How well do first-principles methods describe YbBr2 (Pnnm)?

Volume. Calculations give 33.64 Å³/atom with MS-PBEl, 30.39 Å³/atom with SCAN+rVV10, 30.68 Å³/atom with DFT (PBEsol), 31.73 Å³/atom with r2SCAN+rVV10, 31.09 Å³/atom with r2SCAN+D4, 32.61 Å³/atom with HSE06 hybrid DFT, 31.59 Å³/atom with r2SCAN meta-GGA and 32.4 Å³/atom with SOGGA11-X. Measurements give 33.46 Å³/atom (diffraction).